First-principles data

Formula & Symmetry & System & Method & Remark & Result & measured \\
\hline
calcite-type FeBO3 & R-3c & neutral B-on-Fe antisite, 40-atom cell & PBEsol & - & net spin moment of the cell 5 μB; largest spin moment on one atom 3.637 μB & - \\
gallium arsenide(110) surface & - & slab thickness = 10.0 Å & PBEsol+D3 & doubtful: it includes the strain energy of another functional's geometry & surface energy 0.83 J/m2 & surface energy 0.86 J/m² (zinc-blende, (110) face) \\
trigonal Au2Ag & P-3m1, #164 & neutral O_i, Ag-rich case, periodic cell with 27 atoms & MACE-MPA-0 (machine-learned potential) & - & defect formation energy 1.00 eV & - \\
rutile GeO2 & P42/mnm & - & SevenNet-0 (machine-learned potential) & - & volume 9.7 Å³/atom & volume 9.22 Å³/atom (diffraction) \\
Ga2Al2PAs3 & P1 & - & PBEsol & - & theoretical widest gap near the Fermi level 0.848 eV; theoretical gap between filled and empty levels 0.848 eV & - \\
calcite-type cobalt carbonate & - & neutral V_Co, 30-site supercell & PBEsol & not the ground state; doubtful & net spin moment of the cell 9 μB & - \\
InGaAl2Sb2As2 & Pm & - & LDA & - & energy of formation -0.22 eV/atom & - \\
epsilon-tantalum nitride(10-10) surface & P-62m, #189 & slab thickness = 11.9 Å & revPBE & doubtful: it includes the strain energy of another functional's geometry & surface energy 2.58 J/m2 & - \\